First-principles data

chromium diiodide (#4) by PBE+D3(BJ) -> average volume per atom 31.3 Å³/atom; vs experiment: CrI2 (Cmc21): volume 33.43 Å³/atom (diffraction)
Ge2O6SnTi (#160) by PBE -> ρ 5.069 g cm⁻³, average nearest-neighbour interatomic distance 1.962 Å, cell parameter a 5.656 Å, c-axis length 14.47 Å, ⟨d⟩ from the Ge site to its 3 NNs 2.025 Å
SnGe2Si3N8 (Pm), +2.4% biaxial strain in the (010) plane by r2SCAN -> lowest zone-center optical phonon frequency (negative if imaginary) 94.01 cm-1, one-third of the trace of the high-frequency dielectric tensor 4.666, zero-frequency electronic refractive index (directional average) 2.160
zinc-blende aluminium antimonide, +3% biaxial strain in the (001) plane, other dimensions held by PBEsol -> ΔE vs. the undeformed cell 18.80 meV per atom, average of the two in-plane principal stresses (tension taken as positive) 3.182 GPa
LaRu4Sb4Y (#12) by MACE-MPA-0 (machine-learned potential) (remark: without LO-TO splitting) -> highest-frequency Γ mode without LO–TO splitting 232 cm-1
zinc-blende GaAs (F-43m) by PET-OMat-S (machine-learned potential) -> modulus of rigidity (Hill average) 38.34 GPa, VRH Young's modulus 94.53 GPa, elastic constant C11 95.18 GPa, elastic constant C12 40.85 GPa, elastic constant C44 48.30 GPa, Poisson's ratio from the Hill-averaged bulk and shear moduli 0.233; vs experiment: shear modulus 46.6 GPa, Young's modulus 116 GPa, C11 119 GPa (300 K), C12 53.5 GPa (cubic, single crystal, 298 K), C44 58.9 GPa (single crystal), Poisson's ratio 0.25
C5Mo2NbTa2 (#139) by PET-OMat-S (machine-learned potential) -> lowest zone-center optical phonon frequency (negative if imaginary) 76.16 cm-1
Ge2SSe3Sn2 (#6) by GW (G₀W₀@PBEsol) -> calculated energy gap 0.81 eV
NbO4V (#4) by PBEsol -> average volume per atom 10.8 Å³/atom
2H-CuScO2 (P63/mmc) by GLLB-SC -> calculated energy gap 4.48 eV; vs experiment: CuScO2 (phase not stated): optical gap 3.3 eV
tin(II) sulfide (#187) by MACE-MPA-0 (machine-learned potential) -> lowest zone-center optical phonon frequency (negative if imaginary) -155.3 cm-1
HfVN2 (P-6m2) by PET-OMAD-S (machine-learned potential) (remark: without LO-TO splitting) -> highest-frequency Γ mode without LO–TO splitting 677 cm-1
BaSb2Te4, sheet, on the lattice of PbSb2Te4 by vdW-DF -> valence band maximum below the vacuum level 5.42 eV
Y2InN3 (P-3m1), at 15 GPa by HSE06+D3(BJ)-ATM -> calculated smallest direct gap 2.993 eV
In2YAlN4 (Cm) by PBE -> ⟨d⟩ from the Y site to its 4 NNs 2.241 Å
lanthanum silver oxysulfide (#156), +6.75% shear strain between [1-100] and [0001] by PBE -> average nearest-neighbour interatomic distance 2.425 Å, shortest Ag–neighbor distance in the first coordination shell 2.426 Å, maximum distance from Ag to its first-shell neighbors 2.428 Å
CdPbSe2 (#31) by PBE -> conduction-band effective mass 1.10 mₑ
WN (P63mc) by PBEsol -> DOS near EF (about ±0.2 eV) 0.673 states/eV per atom, mean Fermi speed 3.993 10⁵ m/s, modulus of rigidity (Hill average) 73.93 GPa, VRH Young's modulus 206.0 GPa, elastic constant C11 376.9 GPa, elastic constant C12 257.7 GPa; vs experiment: WN (phase not stated): Young's modulus 390 GPa (single crystal)
O6Pb2ScTa (#38) by r2SCAN (remark: doubtful) -> conduction-band effective mass 0.84 mₑ
AlGaN2 (#31), +1.2% uniaxial strain along [100] by PBE -> conduction-band effective mass 0.24 mₑ
GeNi2Si (#26), -3% biaxial strain in the (001) plane by PBE -> calculated energy gap 0.00 eV
SbO2 (Fm-3m) by MACE-MPA-0 (machine-learned potential) -> enthalpy of formation -1.22 eV/atom; vs experiment: Sb2O4 (phase not stated): formation enthalpy -895.81 kJ/mol (298 K)
AlN4Sc2Y (#8) by PBE -> reciprocal of the direction-averaged inverse hole effective mass 0.479 mₑ
Co3Cu2Fe2Pt7 (#99) by SevenNet-0 (machine-learned potential) -> modulus of rigidity (Hill average) 58.39 GPa, VRH Young's modulus 159.0 GPa, elastic constant C11 287.4 GPa, elastic constant C12 139.8 GPa, elastic constant C13 153.6 GPa, elastic constant C33 249.9 GPa
Cd4S2SeTe (#156), P3m1 order with 30% unlike pairs by PBE+D3(BJ) (remark: doubtful: it includes the strain energy of another functional's geometry) -> energy relative to the P3m1 ordering with 40% unlike pairs -1.117 meV per atom
TaVO5 (P21/m), +3% biaxial strain in the (010) plane by r2SCAN -> calculated smallest direct gap 2.090 eV
Al3AsP2 (#44) by PBE (remark: without LO-TO splitting) -> highest-frequency Γ mode without LO–TO splitting 424 cm-1
CoNi3Si4 (#6) by PW91 -> DOS near EF (about ±0.2 eV) 0.292 states/eV per atom
CSiSnTi (#160) by rev-vdW-DF2 -> net magnetic moment μ 0.03 μ_B/atom
C3HfNbW (#156) by PBEsol (remark: doubtful: it includes the strain energy of another functional's geometry) -> enthalpy of formation -0.53 eV/atom
lautite (AsCuS) (#62), +1% biaxial strain in the (001) plane by LDA -> average volume per atom 18.6 Å³/atom; vs experiment: unstrained AsCuS (Pnma): volume 19.37 Å³/atom (diffraction)
Mg2Pb2SeTe3 (#47) by PBEsol -> average volume per atom 28.8 Å³/atom